DFT results

crystal, symmetry, method, result, measured
LiNaB2O4, #82, HSE, computed band gap 8.9 eV, -
NaFeS2, P41212, r²SCAN, volume 22 Å³ per atom, NaFeS2 (I222): volume 22.84 Å³/atom (diffraction)
Na2HgS2, C2/m, r²SCAN, formation energy -0.9 eV per atom, -
K2O7Cl, #31, GGA-PBEsol, volume 17 Å³ per atom, -
HfGeTe3, #12, r2SCAN+rVV10, magnetic moment 0.0 μB per atom, -
PtZrLi2, #216, GGA-PBE, volume 16 Å³ per atom, -
Th2Pd2Sn, P4/mbm, "PBEsol, quasi-harmonic to first order", mean linear thermal expansion at 300 K by PBEsol 10.3 10⁻⁶/K; mean linear thermal expansion from 300 to 1000 K by PBEsol 10.6 10⁻⁶/K; mean Grüneisen parameter at 300 K by PBEsol 2.01; thermal pressure coefficient at 300 K by PBEsol 3.57 MPa/K, -
InNaS2, #8, HSE, computed least direct gap 1.61 eV, -
Si3Br7, #2, r2SCAN+D4, formation energy -0.6 eV per atom, -
BaSrPt2As2, P63/mmc, r²SCAN, formation energy -1.1 eV per atom, -
Au2Pt3Ca5, #63, r²SCAN, formation energy -0.9 eV per atom, -
AlTiO3, R32, r²SCAN, volume 10 Å³ per atom, -